Crystal	Symmetry	Case	Method	Remark	Result	experimental value
BRu6ScTi	#216	-	PBEsol+SOC	-	density of states within about 0.4 eV of the Fermi level 1.220 states/eV per atom	-
Co4Ge4Zr3	#12	-	HSE06	-	density of states within about 0.4 eV of the Fermi level 0.390 states/eV per atom	-
Rh2Sn4Zn(10-11) surface	#166	7.4 Å slab	r2SCAN+D3(BJ)-ATM	-	work function 4.4 eV	-
CSY2(11-20) surface	#194	7.3 Å slab	HSE06	-	calculated smallest direct gap 1.756 eV	-
Mg4CuIn	C2/c	Zn substituting for Mg (13-fold site), 1 in 16	r2SCAN	-	density of states within about 0.4 eV of the Fermi level 0.343 states/eV per atom	-
AuBiPd2(110) surface	#225	9.3 Å slab	PBEsol	-	surface energy 0.9 J/m²	-
Au4LaMgZn2(10-10) surface	#166	3.9 Å slab	r2SCAN+SOC	-	density of states within about 0.2 eV of the Fermi level 0.459 states/eV per atom	-
L12 Mn3Ge	Pm-3m	-	PBEsol	-	density of states within about 0.4 eV of the Fermi level 1.186 states/eV per atom; spin polarisation near the Fermi level 48.61 %; largest spin moment on one atom 1.708 μB	ordered moment 0.87 μB (powder, for Mn, saturation magnetisation per Mn)
Al3C3Hf4Nb2	#15	neutral interstitial Al (Al_{i}), 24-atom supercell	OFR2	-	density of states within about 0.4 eV of the Fermi level 0.346 states/eV per atom	-
MgZn2Se3	I-4m2	-	PET-OMat-S (machine-learned potential)	-	bulk modulus 52 GPa	-
B2GaP3	#8	neutral P vacancy (V_{P}) (site 1 of 6), 24-atom supercell	r2SCAN	-	net spin moment of the cell 1 μB; largest spin moment on one atom 0.319 μB	-
BeP2Rb4(11-20) surface	#166	8.6 Å slab	PBEsol	-	calculated smallest direct gap 0.331 eV	-
Heusler Fe2SnTi	#225	-	HSE06	doubtful: two programs disagree under PBEsol	refractive index at 589 nm 5.025; extinction coefficient at 589 nm 0.282; extinction coefficient at 193 nm 1.951	-
Y2BiSbO8	Cmmm	(010) surface, 3.6 Å film	HSE06	-	calculated smallest direct gap 2.001 eV	-
Ca4SSb2	#122	neutral Ca vacancy (V_{Ca}), 28-atom supercell	DD-RSH-CAM	doubtful	net spin moment of the cell 0.000 μB	-
CdNa2O4Ti	#82	substitutional P impurity at the O site (P_{O}), substituted fraction x = 1/16	HISS	-	calculated gap between filled and empty levels 2.162 eV; net spin moment of the cell 1 μB; largest spin moment on one atom 0.498 μB	-